Calculated properties

Task: estimate the r2SCAN result for O3 Sn2 Zn1 (C2/m) ((001) in-plane biaxial strain of +2%).
Answer: average in-plane stress (tensile positive) 2.996 GPa

Q: What does PBE give for Co1 Ni1 Sn1 Zn1 (P4mm) ((001) in-plane biaxial strain of +1.2%)?
A: The magnetization M is 0.18 μB per atom.

Task: estimate the revPBE result for Pb2SnTiO6 (P4/mmm) (remark: doubtful: it includes the strain energy of another functional's geometry).
Answer: formation energy -1.62 eV atom⁻¹

In the lab, unstrained LaTaO4 (Cmc21) shows a volume of 13.63 Å³/atom (diffraction).
Q: What does PET-MAD-S 1.6 (machine-learned potential) give for LaTaO4 (Cmc21) (-1.5% biaxial strain in the (001) plane)?
A: The average volume per atom is 13.4 Å3/atom.

Q: What does rev-vdW-DF2 give for Al1 B1 N2 (Pmm2)?
A: The CBM effective mass is 0.48 mₑ.

Task: estimate the PBE result for Ge2 Pt6 Si1 (P-62m) (uniaxial strain ∥ [1-100]: -1%).
Answer: average volume per atom 15.5 Å3/atom

Task: estimate the LDA result for Ga1 In2 P3 (Imm2) (uniaxial strain ∥ [100]: +0.75%).
Answer: CBM effective mass 0.07 mₑ

Task: estimate the PBE result for As1 In2 N1 (R3m) ((0001) in-plane biaxial strain of -3%, no out-of-plane cell relaxation) (remark: without LO-TO splitting).
Answer: highest phonon wavenumber at q = 0 (without LO–TO splitting) 474 1/cm

Task: estimate the PW91 result for In1 S1 Se1 Tl1 (P4/mmm) ((100) in-plane biaxial strain of +2.4%).
Answer: density of states within about 0.2 eV of the Fermi energy 0.549 states/eV per atom, mean Fermi velocity ⟨v_F⟩ 6.685 10⁵ m/s, E_strain 6.610 meV per atom and average in-plane stress (tensile positive) 1.619 GPa

Task: estimate the CHGNet 0.3.0 (machine-learned potential) result for ordered Mg₇Al₀.₅Ga₀.₅ (Amm2) ([100], [001] shear strain component = +1.5%).
Answer: E_strain 0.137 meV per atom and shear stress τ 0.133 GPa

Task: estimate the PBEsol result for Mo2 Nb1 W1 (Fm-3m).
Answer: unit cell dimension a 6.327 Å, volumetric mass density 12.29 g/cc and average nearest-neighbor distance 2.740 Å

Experimentally, unstrained Cu1 In1 Te2 (chalcopyrite, I-42d) has a density of 6.1 g/cm³.
Q: What does PBEsol give for Cu1 In1 Te2 (R3m) ((0001) in-plane biaxial strain of +1.6%)?
A: The unit cell dimension a is 4.416 Å, the lattice parameter c is 21.29 Å, the volumetric mass density is 6.008 g/cc, the average nearest-neighbor distance is 2.632 Å, the shortest Te–neighbor distance in the first coordination shell is 2.585 Å and the longest Te bond length in the first coordination shell is 2.868 Å.

Task: estimate the PBEsol result for ordered Hf₀.₂₅Zr₀.₇₅Se₂ (R-3m).
Answer: average volume per atom 21.2 Å3/atom

Q: What does PET-OMat-S (machine-learned potential) give for Al9 Ta1 Ti1 W1 (Fmm2)?
A: The average volume per atom is 15.6 Å3/atom.

Task: estimate the LDA result for F2 Ge1 (Pnma).
Answer: theoretical energy gap 3.98 eV

Q: What does PBE give for Cu1 Ru1 Se1 Te1 (R3m)?
A: The theoretical energy gap is 0.00 eV.

Task: estimate the WC result for C4 Ta1 V3 (P-6m2).
Answer: theoretical energy gap 0.00 eV

Task: estimate the PET-OMat-S (machine-learned potential) result for ordered Mg₀.₂₅Hg₀.₇₅Se₀.₁₂₅S₀.₁₂₅Te₀.₇₅ (R3m) (remark: without LO-TO splitting).
Answer: highest phonon wavenumber at q = 0 (without LO–TO splitting) 304 1/cm

Task: estimate the PBE result for a sheet of HfTiSe6 (on the lattice of HfTiS6).
Answer: density of states within about 0.2 eV of the Fermi energy 0.284 states/eV per atom

Experimentally, unstrained Ce1 O4 V1 (I41/amd) has a volume of 14.73 Å³/atom (diffraction).
Q: What does SevenNet-l3i5 (machine-learned potential) give for Ce1 O4 V1 (I4₁/amd) ((100) in-plane biaxial strain of +0.8%)?
A: The average volume per atom is 14.7 Å3/atom.

Task: estimate the PBEsol result for Ag1 O3 Ta1 (R-3c) (uniaxial strain ∥ [0001]: +0.75%).
Answer: theoretical direct gap E_g,dir 1.794 eV

Q: What does r2SCAN+D3(BJ)-ATM give for ErPt2Si2 (I4/mmm) (remark: doubtful: it includes the strain energy of another functional's geometry)?
A: The formation energy is -1.11 eV atom⁻¹.

Task: estimate the PET-OMAD-S (machine-learned potential) result for Mo1 N4 W2 Zr1 (P3m1) (remark: without LO-TO splitting).
Answer: highest phonon wavenumber at q = 0 (without LO–TO splitting) 930 1/cm

Task: estimate the LDA result for ordered Sn₀.₅Si₂.₅N₄ (R-3m) (remark: doubtful: it includes the strain energy of another functional's geometry).
Answer: formation energy -0.99 eV atom⁻¹

Q: What does LAK give for spinel Mg₂VO₄ (spin-restricted) (remark: doubtful: the average over energy may be far from the value at the Fermi level itself, and can even change the other way)?
A: The density of states within about 0.4 eV of the Fermi energy is 0.608 states/eV per atom.

Q: What does PBE give for As1 Na6 O8 P1 (P23) (under 7.5 GPa)?
A: The theoretical energy gap is 3.71 eV.

When Ni (fcc, Fm-3m) at ambient pressure is measured, the density is 8880 kg/m³.
Task: estimate the LDA result for Ni (I4/mmm) (under 2 GPa).
Answer: unit cell dimension a 2.857 Å, lattice parameter c 2.464 Å, volumetric mass density 9.695 g/cc, average nearest-neighbor distance 2.366 Å, shortest Ni–neighbor distance in the first coordination shell 2.366 Å and longest Ni bond length in the first coordination shell 2.464 Å

Q: What does PBE give for ordered MgS₀.₂₅Se₀.₂₅Te₀.₅ (Pm)?
A: The formation energy is -1.06 eV atom⁻¹.

Task: estimate the LDA result for Mo1 Nb1 (Cmmm) ([010], [100] shear strain component = +1.5%).
Answer: min. optical phonon freq. at Γ (imag. as negative) 197.0 1/cm

Task: estimate the PBE result for Ag2 Cd9 Co2 (Fmm2).
Answer: largest atomic spin magnetic moment 1.610 Bohr magnetons

Q: What does vdW-DF give for LiCdH2 (P4/mmm)?
A: The average volume per atom is 12.8 Å3/atom.

Q: What does r2SCAN give for w-BAs?
A: The formation energy is -0.10 eV atom⁻¹.